Computed values

rhombohedral CrI3 / r2SCAN+U+rVV10 / Cr magnetic moment 3.19 μ_B / I magnetic moment -0.10 μ_B [lab value: ordered moment 3 μB (for Cr, 4 K, neutron powder diffraction)]
trigonal Ti3Fe8Al in P3m1, trigonal / r²SCAN / Al magnetic moment -0.14 μ_B